Simulation summary

MgAgSb (magnesium silver antimonide) in No. 216 by PBEsol -> unit-cell parameter a 6.470 Å, ρ 6.229 g/cm^3, mean NN distance 2.801 Å, mean bond length at the Sb site for 4-fold coordination 2.801 Å
ZrTi2NbN4 in No. 99 by PBEsol -> unit-cell parameter a 3.081 Å, lattice parameter c 8.685 Å, ρ 6.767 g/cm^3, mean NN distance 2.103 Å
TiAl (titanium monoaluminide) in No. 141 by PBEsol -> unit-cell parameter a 3.823 Å, lattice parameter c 8.739 Å, ρ 3.893 g/cm^3, mean NN distance 2.703 Å; vs lab value: TiAl (P4/mmm): density 3.8 g/cm³ (stoichiometric binary)
rock-salt titanium(III) nitride, at 3 GPa by PBEsol -> unit-cell parameter a 4.190 Å, ρ 5.585 g/cm^3, mean NN distance 2.095 Å, shortest center-to-vertex distance in the N coordination polyhedron 2.095 Å, distance from nitrogen to the furthest atom in its first coordination sphere 2.095 Å, relative change in volume ΔV/V_0 -0.967 %; vs lab value: TiN (Fm-3m) at ambient pressure: a = 4.23 Å; TiN (cubic, Fm-3m) at ambient pressure: density 5.39 g/cm³ (298 K, from lattice constants)
Ti (titanium) in No. 191, at 12 GPa by PBEsol -> unit-cell parameter a 4.372 Å, lattice parameter c 2.724 Å, ρ 5.288 g/cm^3, mean NN distance 2.591 Å, shortest center-to-vertex distance in the Ti coordination polyhedron 2.524 Å, distance from titanium to the furthest atom in its first coordination sphere 2.868 Å; vs lab value: Ti (P63/mmc) at ambient pressure: density 4.5 g/cm³ (298 K); Ti (ω, hP2, P6/mmm) at ambient pressure: a = 4.625, c = 2.813 Å (metastable, decompressed)
MgZnO2 in No. 123, biaxially strained by +2.4% in the (110) plane by PBEsol -> unit-cell parameter a 3.010 Å, lattice parameter c 4.340 Å, ρ 5.144 g/cm^3, mean NN distance 2.082 Å, shortest center-to-vertex distance in the Mg coordination polyhedron 2.082 Å, distance from magnesium to the furthest atom in its first coordination sphere 2.174 Å
Ti2InC in P63/mmc, +1% biaxial strain in the (0001) plane by PBEsol -> unit-cell parameter a 3.139 Å, lattice parameter c 13.97 Å, ρ 6.202 g/cm^3, mean NN distance 2.339 Å, shortest center-to-vertex distance in the Ti coordination polyhedron 2.117 Å, distance from titanium to the furthest atom in its first coordination sphere 2.117 Å; vs lab value: unstrained Ti2InC (MAX phase, P63/mmc): a = 3.13, c = 14.06 Å; unstrained Ti2InC (P63/mmc): density 6.2 g/cm³ (theoretical density from lattice parameters)
zinc-blende indium monophosphide, biaxially strained by +1% in the (111) plane by PBEsol -> unit-cell parameter a 5.907 Å, ρ 4.700 g/cm^3, mean NN distance 2.548 Å, shortest center-to-vertex distance in the P coordination polyhedron 2.548 Å, distance from phosphorus to the furthest atom in its first coordination sphere 2.561 Å, (111) out-of-plane strain -0.595 %; vs lab value: unstrained InP (cubic, F-43m): a = 5.87 Å (single crystal), density 4.79 g/cm³
Zr2N2S in No. 164, biaxially strained by +2% in the (0001) plane by PBEsol -> unit-cell parameter a 3.665 Å, lattice parameter c 6.272 Å, ρ 5.520 g/cm^3, mean NN distance 2.270 Å, shortest center-to-vertex distance in the N coordination polyhedron 2.133 Å, distance from nitrogen to the furthest atom in its first coordination sphere 2.158 Å; vs lab value: unstrained Zr2N2S (P-3m1): a = 3.605, c = 6.412 Å (diffraction)
B3 aluminum monophosphide by PBEsol -> unit-cell parameter a 5.469 Å, ρ 2.353 g/cm^3, mean NN distance 2.368 Å, shortest center-to-vertex distance in the P coordination polyhedron 2.368 Å, distance from phosphorus to the furthest atom in its first coordination sphere 2.368 Å; vs lab value: a = 5.463 Å (298 K), density 2.401 g/cm³ (zincblende)
Sr in Fm-3m by PBEsol -> unit-cell parameter a 5.921 Å, ρ 2.803 g/cm^3, mean NN distance 4.187 Å; vs lab value: a = 6.085 Å (α, fcc), density 2.6 g/cm³ (α (fcc))
InAl2PAs2 in P3m1, -2.25% uniaxial strain along [1-100] by PBEsol -> unit-cell parameter a 3.998 Å, lattice parameter c 10.01 Å, ρ 4.127 g/cm^3, mean NN distance 2.436 Å, shortest center-to-vertex distance in the P coordination polyhedron 2.375 Å, distance from phosphorus to the furthest atom in its first coordination sphere 2.440 Å